Calculated properties

Calculations on MnNb2O6 (space group Pbcn) with r2SCAN0 yield a lattice constant a of 14.411 Å, a lattice constant b of 5.747 Å and a lattice constant c of 5.052 Å. Experiment gives it a = 14.424, b = 5.761, c = 5.084 Å (diffraction, on the paper's own axes).

With BEEF-vdW, we obtain for zircon-type terbium vanadate a lattice constant a of 7.251 Å and a lattice constant c of 6.361 Å. Experiment gives TbVO4 (I41/amd) a = 7.166, c = 6.317 Å (zircon, powder x-ray diffraction).

Calculations on Y2Mo4O15 (yttrium molybdenum oxide) (space group P21/c) with optB86b-vdW yield a lattice constant a of 6.789 Å, a lattice constant b of 9.633 Å, a lattice constant c of 10.538 Å and a cell angle β of 105.57 degrees. In experiments on it, a = 6.811, b = 9.583, c = 10.512 Å (monoclinic, single crystal, 293 K, single-crystal X-ray diffraction, on the paper's own axes).

With BLYP, we obtain for Cr2GaC (space group P63/mmc) a lattice constant a of 2.942 Å and a lattice constant c of 12.595 Å. Measurements on it find a = 2.88, c = 12.61 Å (MAX phase).

Calculations on sodium triborate (space group P21/c) with vdW-DF3-opt2 yield a lattice constant a of 8.854 Å, a lattice constant b of 11.121 Å, a lattice constant c of 12.104 Å and a cell angle β of 89.90 degrees.

With LAK, we obtain for MnAl2O4 spinel (space group Fd-3m) a lattice constant a of 8.236 Å. When MnAl2O4 (Fd-3m) is measured, a = 8.242 Å (partly inverse spinel, inversion parameter 0.15).

With PBE+D3, we obtain for rock-salt barium sulfide (space group Fm-3m) a lattice constant a of 6.360 Å. Experiment gives BaS (Fm-3m) a = 6.37 Å (rocksalt, 298 K).

With SCAN, we obtain for lanthanum copper oxysulfide (space group P4/nmm) a lattice constant a of 3.966 Å and a lattice constant c of 8.517 Å. In the lab, it shows a = 3.996, c = 8.517 Å (diffraction).

With optB86b-vdW, we obtain for Heusler Ni2TiGa a lattice constant a of 5.850 Å. As measured, it has a = 5.88 Å (diffraction).

Calculations on K4Nb2S11 (potassium niobium sulfide) (space group Pca21) with r2SCAN yield a lattice constant a of 13.283 Å, a lattice constant b of 7.490 Å and a lattice constant c of 18.090 Å. In the lab, it shows a = 13.107, b = 7.471, c = 17.966 Å (293 K, diffraction, on the paper's own axes).

Calculations on PrRu4P12 (praseodymium ruthenium phosphide) (space group Im-3) with RPBE yield a lattice constant a of 8.145 Å. When PrRu4P12 (Im-3) is measured, a = 8.049 Å (skutterudite).

Calculations on Ni2Mo3O8 (nickel molybdenum oxide) (space group P63mc) with optB88-vdW yield a lattice constant a of 5.763 Å and a lattice constant c of 9.926 Å. As measured, it has a = 5.747, c = 9.863 Å (15 K, neutron powder diffraction).